{"formula": "gold monoiodide (AuI)", "sg": "P42/ncm", "xc": "PBE+D3(BJ)", "a-axis length [Å]": 4.270, "density [g/cm^3]": 8.564, "lab value": "a = 4.355, c = 13.709 Å (295 K, synchrotron powder XRD), density 8.25 g/cm³ (293 K, pycnometry)"}